According to HSE06+D3, hetaerolite (ZnMn₂O₄) has a spin contribution to the Mn magnetic moment of 3.29 Bohr magnetons. At the r2SCAN+rVV10 level, MnGeP₂ chalcopyrite shows a cell parameter a of 5.560 Å and a length of lattice vector c of 10.536 Å. According to PBE+D3, C40 VSi₂ [P6₄22] has a spin contribution to the V magnetic moment of 0.00 Bohr magnetons. In the lab, BaIn2O4 (P21/c) shows a band gap of 2.8 eV (monoclinic, powder, diffuse reflectance). According to mTASK, BaIn₂O₄ [P2₁/c] (r2SCAN-optimized structure) has a theoretical bandgap of 2.83 eV. Experiment gives BiTeI (P3m1) a = 4.339, c = 6.854 Å (hexagonal layered polar ambient-pressure phase, x-ray diffraction). According to r2SCAN-L, BiTeI [P3m1] has a cell parameter a of 4.397 Å and a length of lattice vector c of 7.279 Å. As measured, LaRhO3 (Pnma) has a band gap of 1.6 eV. At the vdW-DF2 level, LaRhO₃ [Pnma] shows a theoretical Eg^dir of 0.58 eV. At the r2SCAN+rVV10 level, InTe [Fm-3m] (remark: the same as its TO mode, since it is a metal in this method) shows a Γ-point LO phonon wavenumber of 88.3 cm⁻¹. Experiment gives Ba3GeS5 (Pnma) a band gap of 3.0 eV (orthorhombic, single crystal). According to HSE06, Ba₃GeS₅ [Pnma] (structure relaxed with r2SCAN+rVV10) has a theoretical bandgap of 3.19 eV. In the lab, KN3 (I4/mcm) shows a size of the birefringence of 0.14 (at 589 nm, approximate value). According to HSE06+D3, tetragonal KN3 [I4/mcm] (remark: of the electrons alone, at long wavelengths) has a refr. index of 1.58 and a refractive index anisotropy (Δn) of 0.227. As measured, CdCr2Se4 (Fd-3m) has a saturation moment per atom of 0.771 μB (spinel, 4 K). According to optB86b-vdW, spinel CdCr2Se4 [Fd-3m] has a net magnetization of 0.86 μB per atom. When Zn2PN3 (Cmc21) is measured, a = 9.378, b = 5.477, c = 4.924 Å (powder X-ray diffraction, on the paper's own axes). At the BEEF-vdW level, wurtzite-derived Zn₂PN₃ shows a cell parameter a of 9.433 Å, a lattice parameter b of 5.518 Å and a length of lattice vector c of 4.993 Å. At the optB88-vdW level, PtCu3 [Pm-3m] shows a cell volume per atom of 13.0 Å³/atom. According to HSE06, NaAlGe [P4/nmm] has a ΔEf of -0.22 eV atom⁻¹. When SnSe (Fm-3m) is measured, the volume is 27.27 Å³/atom (diffraction). At the AFQMC level, alpha-SnSe [Pnma] (structure relaxed with r2SCAN+rVV10) (remark: in a supercell of 16 atoms, carried to the infinite crystal by the RPA) shows a cell volume per atom of 26.9 Å³/atom. Experiment gives MgMoO4 (C2/m) a formation enthalpy of -1400.1 kJ/mol (298 K). At the r2SCAN level, wolframite-type MgMoO4 [P2/c] shows a ΔEf of -2.48 eV atom⁻¹. As measured, BaZnOS (Cmcm) has a = 3.962, b = 12.854, c = 6.117 Å (240 K, diffraction, on the paper's own axes). At the rVV10 level, BaZnOS [Cmcm] shows a cell parameter a of 3.971 Å, a lattice parameter b of 13.050 Å and a length of lattice vector c of 6.169 Å. As measured, Co2SiO4 (Pnma) has a formation enthalpy of -1408 kJ/mol (298 K). At the r2SCAN+D4 level, Co2SiO4 [Pnma] shows a ΔEf of -1.95 eV atom⁻¹. At the SCAN level, beta-Mo₂N shows a net magnetization of 0.00 μB per atom. As measured, TlGaTe2 (I4/mcm) has a = 8.43, c = 6.858 Å (TlSe type, 298 K, X-ray powder diffraction). According to PBE+D3, TlGaTe₂ [I4/mcm] has a cell parameter a of 8.387 Å and a length of lattice vector c of 6.815 Å. When Ni3TeO6 (R3) is measured, the formation enthalpy is -1265 kJ/mol (powder, 298 K, transpiration vapour pressure). At the PBE0 level, Ni₃TeO₆ [R3] shows a ΔEf of -1.33 eV atom⁻¹. When RuSe2 (Pa-3) is measured, the band gap is 0.9 eV. At the an optimally tuned hybrid with spin-orbit coupling level, pyrite-type RuSe₂ (r2SCAN-optimized structure) shows a theoretical bandgap of 0.68 eV. Measurements on Rb2TeBr6 (Fm-3m) find a band gap of 2.19 eV (experimental optical value tabulated in a review). At the HSE06 level, vacancy-ordered double perovskite Rb₂TeBr₆ shows a theoretical bandgap of 2.68 eV. Experimentally, PdS (P42/m) has a formation enthalpy of -75 kJ/mol. At the vdW-DF-cx level, vysotskite (PdS) shows a ΔEf of -0.41 eV atom⁻¹. At the r2SCAN0 level, Ba₂V₄Te₃O₁₈ [C2/c] (r2SCAN-optimized structure) shows a theoretical bandgap of 5.16 eV. In the lab, PbSe (Fm-3m) shows a C44 of 15.91 GPa (298 K). At the revTPSS level, rock-salt PbSe shows an elastic tensor component C33 of 132 GPa, an elastic tensor component C44 of 15.4 GPa and an elastic tensor component C66 of 15.4 GPa. Measurements on LaCuOSe (P4/nmm) find a = 4.067, c = 8.797 Å (diffraction). According to SCAN, LaCuOSe [P4/nmm] has a cell parameter a of 4.042 Å and a length of lattice vector c of 8.797 Å. Experimentally, YPtSb (F-43m) has a volume of 23.05 Å³/atom (diffraction). At the r2SCAN level, YPtSb [F-43m] shows a cell volume per atom of 23.8 Å³/atom. Experimentally, Au (Fm-3m) has a = 4.08 Å (fcc). At the r2SCAN+rVV10 level, fcc Au shows a cell parameter a of 4.100 Å. At the PBE+D3 level, corundum-type Mg₄Ta₂O₉ (remark: of the electrons alone, at long wavelengths) shows a refr. index of 1.95 and a refractive index anisotropy (Δn) of 0.0215. In the lab, La3Te4 (I-43d) shows a volume of 31.88 Å³/atom (diffraction). According to PBEsol, La₃Te₄ [I4̄3d] has a cell volume per atom of 30.9 Å³/atom. At the r2SCAN level, vaesite (NiS₂) shows an elastic tensor component C33 of 189 GPa, an elastic tensor component C44 of 69.0 GPa and an elastic tensor component C66 of 69.0 GPa. In the lab, CeRhAs (Pnma) shows a bulk modulus of 70 GPa (250 K, synchrotron powder XRD in a diamond anvil cell to 2.5 GPa). At the vdW-DF3-opt2 level, CeRhAs [Pnma] shows an incompressibility of 107 GPa.